First-principles data

According to DFT (r2SCAN), a FePt$_{4}$(121) slab [I4/m] has a work function Φ of 5.43 eV. At the G0W0@r2SCAN level, MgTi$_{4}$N$_{5}$ [Immm] shows a G0W0 quasiparticle lifetime of electrons 2 eV above the Fermi level of 2.6 fs, a G0W0 electron inelastic mean free path at 2 eV of 0.5 nm, a G0W0 electron inelastic mean free path at 5 eV of 0.3 nm, a quasihole lifetime at 2 eV from one-shot GW of 6.9 fs and an inelastic mean free path (IMFP) of 2 eV holes from G₀W₀ of 3.17 nm. At the r2SCAN+rVV10 level, a Cu$_{2}$MgSiSeS$_{3}$(001) slab [Cm] (remark: may be polar) shows a γ$_{surf}$ of 1.24 J/m². At the DFT (r2SCAN) level, a CaZr$_{2}$Ir$_{2}$(103) slab [I4/mmm] shows a γ$_{surf}$ of 1.31 J/m². According to DFT (r2SCAN), a Ni$_{2}$Bi$_{3}$(0001) slab [R$\bar{3}$c] (non-spin-polarized) has a work function Φ of 4.16 eV. According to r2SCAN, for the best-conducting or the mean polarisation, Hf$_{3}$Ni$_{2}$Si$_{3}$ [Cmcm] (remark: above a zero of ε1 at 0.92 eV that is too damped to count) has an energy of the first plasmon for the polarisation of highest conductivity or averaged over polarisations of 19.64 eV. At the DFT (PBEsol) level, ThMg [P4/nmm] shows a ρ of 7.82 g/cm³, a decomposition energy ΔE$_{d}$ (compound minus competing phases) of 48 meV atom⁻¹ and a D(E$_{F}$) of 0.81 per eV per atom. At the optB86b-vdW level, Rb2Se3 [Cmc21] shows a computed direct gap E$_{g}$^dir of 0.85 eV. According to hybrid DFT (HSE06), strontium orthostannate [Imma] has a computed VBM–CBM gap of 3.53 eV. In the lab, Sr2SnO4 (Cmce) shows an optical gap of 4.6 eV (roughly, at an unstated temperature, by optical absorption). According to r2SCANh, β-TaON [P21/c] has a magnetic moment per atom of 0.00 μB/atom. At the HSEsol level, chalcopyrite ZnSiAs2 [I-42d] shows a volume of 21.1 A^3/atom. According to r2SCANh, barium bromate [Fdd2] has an optical dielectric constant of 2.70, a lowest optical phonon frequency ω$_{opt}$(Γ) of 7 cm⁻¹ and a maximum zone-center phonon frequency with LO-TO splitting of 897 cm⁻¹. According to DFT (PBEsol), Ti2ZnIn [P4/mmm] has a bulk elastic modulus of 116 GPa. At the DFT (r2SCAN) level, a MgTi$_{4}$Co$_{5}$(0001) slab [R$\bar{3}$m] shows a γ$_{surf}$ of 2.13 J/m². According to r2SCAN+rVV10, K$_{2}$Si$_{2}$S$_{5}$ [C2/c] has a lowest optical phonon frequency ω$_{opt}$(Γ) of 33 cm⁻¹ and a maximum zone-center phonon frequency with LO-TO splitting of 647 cm⁻¹. According to Meep, on r2SCAN, TiTa$_{4}$W$_{3}$ [Pmmm] has a wire-grid polarizer extinction ratio at 365 nm of 36.4 dB and a wire grid polarizer transmission (365 nm) of 64 %. According to r2SCAN+U, Mg30ZnNiO32 [P4/mmm] (remark: without scattering by spins) has an a-axis lattice thermal conductivity κ$_{lat}$ at room temperature (r2SCAN+U, phonon BTE) of 30.68 W m-1 K-1, a κ$_{lat}$,b (300 K, BTE, r²SCAN+U) of 30.68 W m-1 K-1, a phonon thermal conductivity in the c direction at room temperature from the BTE with r2SCAN+U force constants of 31.24 W m-1 K-1, a lattice thermal conductivity along the most conductive direction at room temperature (BTE, r2SCAN+U) of 31.24 W m-1 K-1 and a directionally averaged isotopically pure lattice thermal conductivity κ$_{lat}$ at room temperature from the Boltzmann transport equation with r²SCAN+U of 32.27 W m-1 K-1. At the r2SCAN, from the Fermi surface level, YCo$_{2}$Ga$_{3}$ [P6/mmm] shows a directionally averaged Drude plasma energy of 1.81 eV. At the hybrid DFT (HSE06) level, C-type GaP3O9 [Cc] shows a computed VBM–CBM gap of 7.29 eV. According to hybrid DFT (HSE06), CsY(SeO$_{3}$)$_{2}$ [Pa$\bar{3}$] has a computed direct gap E$_{g}$^dir of 5.57 eV and a computed band gap with SOC of 5.50 eV. At the DFT (r2SCAN) level, a PdCd$_{6}$(011) slab [Cmcm] shows a work function Φ of 4.01 eV. At the DFT (r2SCAN) level, Sc$_{2}$OsPb [Fm$\bar{3}$m] shows a magnetic moment per atom of 0.00 μB/atom. According to DFT (r2SCAN), Hf$_{3}$Te [I$\bar{4}$] has a transport spin polarization (negative if minority spins dominate) of 0.00 %, a minimum plasma energy ħω_p over all directions of 1.17 eV, a largest principal value of the plasma frequency tensor of 1.60 eV, a product of bulk resistivity and electron mean free path of 44.4 10⁻¹⁶ Ω m², a best-axis ρλ product of 38.0 10⁻¹⁶ Ω m² and a (ρλ)_max (worst axis) of 67.0 10⁻¹⁶ Ω m². At the DFT (r2SCAN) level, NaY$_{2}$F$_{7}$ [R$\bar{3}$m] shows a bulk elastic modulus of 65 GPa.